Simulation summary

As measured, GeS (Pnma) has an electron affinity of 4.11 eV (photoemission ionisation energy minus band gap). We ran PBE0@PBE on a 2D sheet of orthorhombic germanium monosulfide (3L) and found that its electron affinity is 2.98 eV.
When a 2D sheet of ordered MoS1.5Se0.5 in C2/m, #12 (layer count 1) is calculated with PBE+D3(BJ), the cleavage energy is 0.53 J/m2.